compound & symmetry & expt. & functional & result \\
\hline
CaZnOS & P6_3mc & optical gap 4.5 eV (the peak of the host exciton's band, not its onset, at 10 K, by luminescence excitation spectroscopy, on a powder) & GW (G0W0@r2SCAN) & theoretical E_gap 4.56 eV \\
Y4Ta2Si3C3 & C2/c & - & r²SCAN & formation energy per atom -0.69 eV atom⁻¹ \\